DFT results

When the neutral Ge_Mg defect (site 1 of 2) in Mg2TiGeO6 (space group R3, no. 146) (40-atom supercell, elemental reference states) is calculated with MACE-MPA-0 (machine-learned potential), the E_f is 4.00 eV.

We ran MS2 on orthorhombic MnP (space group Pnma, no. 62) and found that its N(E) within ~0.2 eV of E_F is 0.441 states/eV per atom, its degree of spin polarisation around E_F is -53.61 % and its highest spin moment of any atom is 1.571 μB. When it is measured, the ordered moment is 1.3 μB (for Mn).

When a (100) slab of cadmium mercury telluride Cd2HgTe3 (space group I-4m2, no. 119) (7.1 Å slab) is calculated with r²SCAN+D4, the calculated E_gap is 1.42 eV.

When the (010) C54 TiSi2 surface (space group Fddd, no. 70) (4.1 Å slab) is calculated with DFT-PBEsol, the ⟨d_NN⟩ is 2.462 Å, the slab thickness d between the centres of the outermost atoms is 3.027 Å and the closest atom–atom distance is 2.439 Å.

When O substituting for N (site 4 of 8) in SnSi5N8 (space group Pm) (6.25% O) is calculated with mBJ, the total magnetization of the cell is 1 μB and the highest spin moment of any atom is 0.344 μB.

We ran DFT-PBE on SrBiO2Cl (space group Cmcm, no. 63) and found that its average volume per atom is 20.9 A^3/atom.

When AgGaTe2 (space group I-42d) is calculated with SevenNet-l3i5+D3(BJ) (machine-learned potential), the average volume per atom is 30.2 A^3/atom. In experiments on it, the volume is 29.51 Å³/atom (diffraction).

When a (001) film of NiFe (about 9 Å thick ({110} on the underlying cubic axes), with Cu for the outermost Fe) is calculated with DFT (r2SCAN), the N(E) within ~0.2 eV of E_F is 0.789 states/eV per atom, the degree of spin polarisation around E_F is -61.03 % and the highest spin moment of any atom is 3.076 μB.

We ran DFT-PBEsol on the neutral Se_i defect in B1 BaSe (32 atoms per supercell) and found that its maximum host-atom displacement Δr_max is 2.238 Å.

When the magnesium tin lead oxide MgSn2PbO4 (space group I4mm, no. 107) is calculated with DFT (LDA), the effective mass of electrons is 0.34 m0.

When BaLi2GeSe4 (space group I-42m, no. 121) is calculated with MACE-MPA-0 (machine-learned potential), the Debye temperature from elastic constants is 220.3 K.

When HfSSe (space group C2/m, no. 12) is calculated with optB88-vdW, the effective mass of electrons is 0.57 m0.

We ran DFT-PBE on NaLiBaSrH6 (space group I-4m2, no. 119) and found that its calculated E_gap is 1.96 eV.

We ran DFT-PBE on Pd (space group Fm-3m) and found that its average volume per atom is 15.3 A^3/atom. In experiments on Pd (Fm-3m), the volume is 14.71 Å³/atom (diffraction).

When Ti4C3N (space group R-3m, no. 166) is calculated with DFT-PBE, the length of lattice vector a is 3.050 Å, the c is 29.85 Å, the ρ_calc is 5.003 g cm⁻³, the ⟨d_NN⟩ is 2.139 Å and the closest atom–atom distance is 2.123 Å.

When the W_In defect (site 3 of 3) in indium gallium oxide In3GaO6 (space group R3, no. 146) (substitution level 1/12) is calculated with AM05 (remark: doubtful: it includes the strain energy of another functional's geometry), the energy of substitution is 1.01 eV.

When the neutral B_C defect (next to 1 C and 8 Nb) in Nb6BC3 (space group C2, no. 5) (30-atom supercell, elemental reference states) is calculated with MACE-MPA-0 (machine-learned potential), the E_f is -0.43 eV.

We ran DFT (r2SCAN) on A15 Nb3Al (space group Pm-3n, no. 223) and found that its length of lattice vector a is 5.178 Å. When it is measured, a = 5.187 Å (Cr3Si type).

When TiSn2GeO8 (space group P-1) is calculated with DFT-PBE, the calculated E_gap is 1.88 eV.

We ran r²SCAN+rVV10 on the potassium iron selenide KFeSe2 (space group C2/c, no. 15) and found that its highest spin moment of any atom is 3.334 μB. In the lab, it shows an ordered moment of 3 μB (for Fe, give or take 0.2).

We ran DFT-PBEsol on the (11-20) intermetallic YSc surface (space group P-6m2, no. 187) (6.9 Å slab) and found that its ⟨d_NN⟩ is 3.219 Å, its slab thickness d between the centres of the outermost atoms is 5.281 Å and its closest atom–atom distance is 3.168 Å.

We ran DFT-PBEsol on intermetallic CoNiCu2 (space group Pmmm, no. 47) and found that its average volume per atom is 10.9 A^3/atom.

When the neutral V_Sn defect in Mg2SnGeO6 (space group R3, no. 146) (40 atoms per supercell) is calculated with DFT-PBE, the total magnetization of the cell is 4 μB and the highest spin moment of any atom is 0.506 μB.

When a (0001) slab of quartz (SiO2) (space group P3221, no. 154) (7.3 Å slab) is calculated with PBE+D3, the electron affinity (EA) is 4.77 eV. As measured, SiO2 (amorphous) has an electron affinity of 0.9 eV (298 K).

We ran PET-OMat-S (machine-learned potential) on the (100) intermetallic PtHgPb4 surface (space group I422, no. 97) (15.1 Å slab) and found that its surface energy γ is 0.28 J/m².

When the (100) surface of In2AlP2Sb (space group I4mm) (3.7 Å film) is calculated with DFT-PBE, the surface energy γ is 0.28 J/m².

We ran DFT-PBE on GeSi2N4 (space group P21/m, no. 11) (remark: doubtful: it includes the strain energy of another functional's geometry) and found that its formation energy is -0.65 eV per atom.

We ran DFT-PBE on a (010) slab of hafnium zirconium selenide HfZrSe4 (space group P21/m, no. 11) (5.9 Å slab) and found that its calculated E_gap is 0.60 eV.

When the (100) surface of CrCTe (space group Pmn21) (8.5 Å film) is calculated with DFT-PBE, the electron work function is 4.46 eV.

When the (110) chalcopyrite CuGaSe2 surface (7.8 Å slab) is calculated with DFT (LDA), the ionisation energy is 5.33 eV.

We ran PBE+D3(BJ) on the neutral S_i defect in ZrMoS3Te (space group P3m1, no. 156) (24 atoms per supercell) (remark: doubtful: the average over energy may be far from the value at the Fermi level itself, and can even change the other way) and found that its N(E) within ~0.4 eV of E_F is 0.417 states/eV per atom.

We ran DFT-PBE on a (110) slab of scandium aluminum nitride Sc4AlN5 (space group I4/mmm, no. 139) (6.7 Å slab) and found that its ⟨d_NN⟩ is 2.125 Å, its slab thickness d between the centres of the outermost atoms is 4.447 Å and its closest atom–atom distance is 1.951 Å.